Cu2SnBr6 (space group R-3), pressurized to 4 GPa; rVV10 (remark: doubtful: the gap is so narrow that the bands may be crossed or inverted); computed band gap 0.0 eV
Ca3Al2Te6 (space group R3); r²SCAN; computed band gap 1.2 eV
AlGaSb2 (space group R3m), 1/1 SL; r2SCAN+D3(BJ); computed band gap 0.7 eV
wurtzite aluminum arsenide (space group P6_3mc), -2.4% uniaxial strain parallel to [0001]; AM05; computed band gap 1.4 eV; vs expt.: unstrained AlAs (F-43m): band gap 2.16 eV (approximate)
CaCdZn2S4 (space group Amm2); vdW-DF-cx; computed band gap 1.6 eV
CaIr2SiPb (space group I4mm); vdW-DF-cx; computed band gap 0.0 eV
HfRh2Ni (space group P4/mmm); HSE06; computed band gap 0.0 eV
YSi (yttrium monosilicide) (space group P2_1/m); HSE12s; computed band gap 0.0 eV; vs expt.: YSi (Cmcm): band gap 0 eV (metallic, no gap)
LaCuSb (space group P-6m2); BEEF-vdW; computed band gap 0.0 eV
Br3F (space group Cmc2_1), pressurized to 6 GPa; HSE06+D3; computed band gap 2.3 eV
AgAlO2 (silver aluminate) (space group P6_3/mmc), (0001) plane strained biaxially by +2%; HSE06; computed band gap 2.9 eV; vs expt.: unstrained AgAlO2 (Pna21): band gap 2.95 eV (powder)
La2YMoO6 (space group P1); HISS (remark: not the ground state); computed band gap 3.6 eV
Ni4GaAlSn2 (space group Pmmm); BLYP; computed band gap 0.0 eV
Rb4HClBr2 (space group P2/m), -2% uniaxial strain parallel to [001]; HSE06; computed band gap 4.5 eV
Ta2WNb3 (space group Amm2); HSE06; computed band gap 0.0 eV
FeB-type HfSi (space group Pnma), +0.5% biaxial strain in the (100) plane; HSE12s; computed band gap 0.0 eV
SrHOBr (space group P3m1); HSE06; computed band gap 5.5 eV
PdIn (space group P6_3/mmc), in the AuIn lattice; MS2; computed band gap 0.0 eV; vs expt.: unstrained PdIn (B2, Pm-3m): band gap 0 eV (a metal, no gap)
hexagonal tungsten carbide (space group P-6m2), [0001], [11-20] shear strain component = +4.5%; HSE06; computed band gap 0.0 eV; vs expt.: unstrained WC (P-6m2): band gap 0 eV (a metal, no gap)
Y3AlN4 (space group R3m); r²SCAN; computed band gap 1.9 eV
Rb4Pt2S2TeSe (space group Cm); HSE06; computed band gap 2.1 eV
In4S4TeSe (space group Imm2); HSE06; computed band gap 2.4 eV
MnSnAl (space group P4_2/mmc); HSE06; computed band gap 0.0 eV
Ti2N2O (space group Fmmm); LDA; computed band gap 0.5 eV